Simulation summary

When K4Cl3Br (space group Pmmm) (+2.4% biaxial strain in the (010) plane) is calculated with DFT (PBE), the computed smallest direct gap is 4.844 eV.
We ran GW (G0W0 from PBE) on TiSiC2 (space group No. 160) and found that its computed smallest direct gap is 1.936 eV.
When GaB3P4 (space group No. 215) is calculated with HSE06@PBE, the computed smallest direct gap is 1.118 eV.
When h-BN (under biaxial strain of +1.5% in the (0001) plane, other dimensions fixed) is calculated with HSE06@PBE, the computed smallest direct gap is 4.704 eV. In the lab, BN (hexagonal (h-BN), P63/mmc) shows a smallest direct gap of 6.45 eV (film, doped, 300 K, photocurrent excitation spectroscopy).
When ZrHfS4 (space group No. 164) ((0001) biaxial strain, ε = -0.8%) is calculated with GW (G0W0 from PBE), the computed smallest direct gap is 2.428 eV.
When BiSbSe2I2 (space group No. 11) is calculated with GW (G0W0 from PBE), the computed smallest direct gap is 1.962 eV.
When GeSi2 (space group No. 164) (under biaxial strain of +2% in the (0001) plane, other dimensions fixed) is calculated with HSE06@PBE, the computed smallest direct gap is 1.470 eV.
We ran DFT (PBE) on MoSeTe (space group No. 186) ((0001) biaxial strain, ε = +0.5%) and found that its computed smallest direct gap is 1.255 eV.
When Ti2ZrBa3O9 (space group No. 99) (at 5 GPa) is calculated with rev-vdW-DF2, the computed smallest direct gap is 2.009 eV.
When Al2AsP (space group No. 156) is calculated with GW (G0W0 from LDA), the computed smallest direct gap is 2.314 eV.
We ran HSE06@PBE on Zn3MgO4 (space group No. 156) (under biaxial strain of -3.6% in the (0001) plane, other dimensions fixed) and found that its computed smallest direct gap is 3.143 eV. When Zn3MgO4 (alloy, P63mc) is measured, the band gap is 3.83 eV (film, optical absorption).
When Ge2SSe (space group No. 129) is calculated with r2SCAN+rVV10, the computed smallest direct gap is 0.709 eV. When Ge2SSe (alloy, Pnma) is measured, the smallest direct gap is 1.38 eV (polarised absorption and photoreflectance).
When SnHfS4 (space group No. 164) (constrained to the HfSnSe4 lattice) is calculated with optB88-vdW, the computed smallest direct gap is 1.485 eV.
We ran LAK on TiZrBa2O6 (space group No. 123) (under biaxial strain of -4.5% in the (001) plane, other dimensions fixed) and found that its computed smallest direct gap is 2.699 eV.
When ZnCdS2 (space group No. 115) is calculated with PBE0@PBE, the computed smallest direct gap is 3.134 eV.
We ran GW (G0W0 from PBEsol) on wurtzite AlSb and found that its computed smallest direct gap is 1.500 eV. Experiment gives AlSb (F-43m) a smallest direct gap of 2.22 eV.
When Mg4SnSiO8 (space group P2/m) (at 3 GPa) is calculated with DFT (PBE), the computed smallest direct gap is 3.552 eV.
We ran PBEsol+D3(BJ) on Janus SnSSe (space group No. 156) ((0001) biaxial strain, ε = +1%) and found that its computed smallest direct gap is 0.848 eV.
When BaCl2 (space group No. 62) ((001) biaxial strain, ε = -3.6%) is calculated with HSE06@PBE, the computed smallest direct gap is 6.007 eV.
When Al2GaInP4 (space group No. 156) is calculated with DFT (PBEsol), the computed smallest direct gap is 1.067 eV.
When TiZr2HfO8 (space group No. 21) (under biaxial strain of +3.6% in the (001) plane, other dimensions fixed) is calculated with DFT (r2SCAN), the computed smallest direct gap is 3.314 eV.
We ran DFT (PBEsol) on a nanosheet of ZrHfP2F2 and found that its computed smallest direct gap is 0.887 eV.
When BaSnBr4 (space group P4/nmm) (on the lattice of PbSnBr4) is calculated with HSE06@PBE, the computed smallest direct gap is 3.558 eV.
We ran HSE06+D3(BJ)-ATM on Ca3SiSe (space group P3m1) and found that its computed smallest direct gap is 1.458 eV.